According to DFT-PBEsol, NbSe2 (P63/mmc) has a density of electronic states g(E) within roughly 0.4 eV on either side of the Fermi level of 0.626 states/eV per atom.
According to optPBE-vdW, In on the Fe site (In_Fe) (next to 4 Fe and 4 Ga) in D03 GaFe3 (1 in 24) (remark: doubtful: it includes the strain energy of another functional's geometry) has a substitutional energy of 1.52 eV.
According to DFT-HSE06, the (101) facet of AgSr2 (I4/mcm) (15.8 Å film) has a theoretical Eg of 0.00 eV.
According to HISS, the (001) facet of IrRu5Ti6 (Immm) (12.9 Å film) has a density of electronic states g(E) within roughly 0.2 eV on either side of the Fermi level of 0.412 states/eV per atom.
According to DFT-r2SCAN, TiHfN2Se (C2/m) has a density of electronic states g(E) within roughly 0.4 eV on either side of the Fermi level of 0.076 states/eV per atom and an E_mix (ref. Ti2N2Se and Hf2N2Se, both P-3m1) of 19.36 meV atom⁻¹.
At the HSE06+D3(BJ) level, a neutral missing As atom (v_As) (6-fold site) in Te3As4 (R-3m) (49-atom cell) (remark: doubtful) shows a density of electronic states g(E) within roughly 0.4 eV on either side of the Fermi level of 0.237 states/eV per atom.
At the DFT-r2SCAN level, the (10-10) facet of SnY2C (P6_3/mmc) (12.4 Å film) shows a nearest-neighbor distance averaged over all atoms of 2.610 Å, a film thickness measured between the outermost atomic centers of 11.18 Å and a shortest interatomic contact of 2.350 Å.
At the DFT-r2SCAN level, the (110) surface of CsSnS3 (P-1) (14.4 Å film) shows a surface energy σ of 0.18 J m⁻².
According to vdW-DF2, the (101) surface of Ir3Si (I4/mcm) (8.7 Å film) has a density of electronic states g(E) within roughly 0.2 eV on either side of the Fermi level of 0.806 states/eV per atom.
According to HSEsol, NiLaGe (P6_3/mmc) has a density of electronic states g(E) within roughly 0.4 eV on either side of the Fermi level of 0.616 states/eV per atom.
According to HSE06+D3(BJ), Bi2O2BrI (P4mm) has a theoretical Eg of 2.30 eV. Measurements on Bi2O2BrI (alloy, P4/nmm) find a band gap of 1.86 eV (optical absorption edge).
At the DFT (LDA) level, the (101) facet of tetragonal silver cadmium iodide (I-42m) (5.7 Å film) shows an E_vac − E_VBM of 6.22 eV.
At the DFT-PBEsol level, Cu2KRbH4 (F-43m) (remark: doubtful: the cell and its end members may not have kept one structure) shows an E_mix (ref. KCuH2 and RbCuH2, both I-42d) of 4.058 meV atom⁻¹.
At the DFT-HSE06 level, Cu4Pt3 (I4/mmm) (remark: doubtful: it includes the strain energy of another functional's geometry) shows a formation energy per atom of -0.15 eV/atom.
According to DFT-r2SCAN, Al4GaInAs6 (P3m1) has an a of 4.052 Å and a c of 20.04 Å.
At the SOGGA level, a (10-10) thin film of Pt2Fe (about 13 Å thick) shows a net magnetization of 1.30 μB/atom.